{"compound": "LaMn2Ge2", "space_group": "I4/mmm", "system": "-4.5% biaxial strain in the (001) plane", "method": "MACE-MPA-0 (machine-learned potential)", "cell volume per atom [Å3/atom]": 18.0}
{"compound": "indium orthovanadate", "space_group": "I41/a", "system": "using the LuVO4 cell parameters", "method": "GGA-PBEsol", "lowest ω_opt(Γ) (< 0 if imaginary) [cm^-1]": 121.6, "average ε_∞": 5.987, "static refractive index n(0) averaged over directions": 2.447}
{"compound": "SrAl2PbO6", "space_group": "P4/mmm", "system": "at 2 GPa", "method": "r2SCAN meta-GGA", "unit-cell parameter a [Å]": 3.774, "unit cell dimension c [Å]": 7.447, "theoretical density [g/cm3]": 6.965, "mean nearest-neighbor separation [Å]": 2.026, "average distance from the Al site to its 6 nearest neighbors [Å]": 1.879}
{"compound": "rhodochrosite (manganous carbonate)", "space_group": "R-3c", "method": "r2SCAN meta-GGA", "remark": "not the ground state", "cell volume per atom [Å3/atom]": 10.3, "measured": "volume 10.29 Å³/atom (295 K, diffraction)"}
{"compound": "Si2GeSn", "space_group": "P-4m2", "system": "ε_biax = +2.4% in the (001) plane", "method": "DFT-LDA", "remark": "without LO-TO splitting", "highest Γ-point phonon frequency [cm^-1]": 363}
{"compound": "lead metatantalate", "space_group": "Pnma", "system": "uniaxial strain ∥ [001]: +1.6%, transverse dimensions constant", "method": "GGA-PBEsol", "strain energy per atom [meV per atom]": 1.963, "uniaxial stress (+ tensile, − compressive) [GPa]": 3.381}
{"compound": "Cd4S3Se", "space_group": "Pmm2", "system": "ε_biax = +1.6% in the (001) plane", "method": "MACE-MPA-0 (machine-learned potential)", "lowest ω_opt(Γ) (< 0 if imaginary) [cm^-1]": 39.87}
{"compound": "elemental manganese", "space_group": "Fm-3m", "method": "GGA-PBE", "remark": "doubtful", "N(E) within ~0.2 eV of E_F [states/eV per atom]": 1.518, "mean Fermi velocity ⟨v_F⟩ [10⁵ m/s]": 3.945, "G_Hill [GPa]": 130.2, "E_Hill [GPa]": 338.6, "elastic tensor component C11 [GPa]": 394.5, "elastic tensor component C12 [GPa]": 225.6, "measured": "Mn (I-43m): Young's modulus 196.13 GPa (298 K); Mn (α, I-43m): shear modulus 79.5 GPa"}
{"compound": "SnZnSi2O6", "space_group": "C2/c", "system": "ε_biax = +2.25% in the (100) plane", "method": "r2SCAN meta-GGA", "theoretical lowest direct bandgap [eV]": 3.633}
{"compound": "MoP", "space_group": "P63/mmc", "system": "started as NiAs type", "method": "GGA-PBEsol", "cell volume per atom [Å3/atom]": 14.1, "measured": "MoP (P-6m2): volume 14.35 Å³/atom (diffraction)"}
{"compound": "GeSiO4", "space_group": "P63", "system": "ε_biax = -1% in the (0001) plane", "method": "rigid-ion Morse (force field)", "remark": "doubtful", "strain energy per atom [meV per atom]": 2.392, "average in-plane stress (tensile positive) [GPa]": -1.563}
{"compound": "TlBi2", "space_group": "P6/mmm", "method": "GGA-PBE", "cell volume per atom [Å3/atom]": 32.6}
{"compound": "rocksalt indium(II) selenide", "space_group": "Fm-3m", "method": "GGA-PBEsol", "cell volume per atom [Å3/atom]": 24.4}
{"compound": "Ba2ZrSnO6", "space_group": "P4/mmm", "system": "under uniaxial strain of +3% in the [001] direction", "method": "rigid-ion Morse (force field)", "cell volume per atom [Å3/atom]": 14.7}
{"compound": "Li5SbO5", "space_group": "C2/m", "system": "under uniaxial strain of -1.5% in the [001] direction", "method": "GGA-PBE", "CBM effective mass [m₀]": 0.53}
{"compound": "GaAl2P3", "space_group": "P3m1", "method": "GGA-PBEsol", "cell volume per atom [Å3/atom]": 20.4}
{"compound": "zirconium(IV) molybdate", "system": "sheet, both in-plane lattice constants changed by +1%", "method": "r2SCAN meta-GGA", "remark": "doubtful", "directionally averaged hole effective mass (harmonic mean) [m₀]": 5.775}
{"compound": "half-Heusler ScNiSb", "method": "HSE06 hybrid DFT", "theoretical E_g [eV]": 0.40, "measured": "band gap 0.38 eV (Arrhenius fit of resistivity)"}
{"compound": "Zn2HfSnO6", "space_group": "R3", "system": "ε_biax = -0.8% in the (11-20) plane", "method": "MACE-MPA-0 (machine-learned potential)", "cell volume per atom [Å3/atom]": 11.8}
{"compound": "Mn2BiBr", "space_group": "P3m1", "method": "PBE+U", "net spin moment [μB per atom]": 0.00}
{"compound": "GePSe3", "space_group": "C2/m", "system": "on the lattice of SnPSe3", "method": "rev-vdW-DF2", "theoretical lowest direct bandgap [eV]": 0.609}
{"compound": "Sn2SSe", "space_group": "P4/mmm", "method": "AM05", "theoretical E_g [eV]": 0.00}
{"compound": "sodium iodide", "space_group": "Fm-3m", "system": "ε_biax = +0.5% in the (111) plane", "method": "GGA-PBEsol", "cell volume per atom [Å3/atom]": 33.0, "measured": "unstrained NaI (Fm-3m): volume 33.90 Å³/atom (diffraction)"}
{"compound": "CuNiTe2", "space_group": "R-3m", "method": "GGA-PBEsol", "theoretical density [g/cm3]": 8.355, "mean nearest-neighbor separation [Å]": 2.628, "unit-cell parameter a [Å]": 3.744, "unit cell dimension c [Å]": 18.54, "average distance from the Cu site to its 6 nearest neighbors [Å]": 2.719}